Simulation summary

Q: What does PET-OMat-S (machine-learned potential) give for In₂PSb (Pmc2₁, no. 26)?
A: The shear modulus (Hill average) is 23.36 GPa, the Young's modulus (Hill average) is 59.71 GPa, the Poisson's ratio (Hill average) is 0.278, the Vickers hardness (empirical estimate) is 3.528 GPa, the longitudinal speed of sound in a polycrystal is 3.864 km/s and the transverse speed of sound in a polycrystal is 2.143 km/s.

Q: What does MACE-MPA-0 (machine-learned potential) give for the Ni-Cu-Al compound Ni₂CuAl₃ (Cmmm, no. 65) (remark: without LO-TO splitting)?
A: The top optical phonon is 328 cm-1.

Q: What does rVV10 give for Bi4Sb2S3 (P-3m1)?
A: The volume is 29.7 Å³/atom.

Q: What does GGA-PBEsol give for lanthanum vanadate (I4₁/a, no. 88) (initial structure: I41/a)?
A: The volume is 13.2 Å³/atom.
In experiments on LaVO4 (P21/c), the volume is 13.90 Å³/atom (293 K, diffraction).